We ran r2SCAN+rVV10 on CsBeBN2 in Fmmm and found that its V/N is 14.7 A^3/atom.

We ran DFT (r2SCAN) on InO(OH) in Pmn2_1 and found that its V/N is 10.0 A^3/atom. In the lab, InO(OH) (Pmn21) shows a volume of 9.80 Å³/atom (diffraction).

We ran DFT (r2SCAN) on LiCuTa2O6 in R3 and found that its V/N is 10.8 A^3/atom.

When Mg4Ga3B6 in Pmmm is calculated with DFT (r2SCAN), the V/N is 12.8 A^3/atom.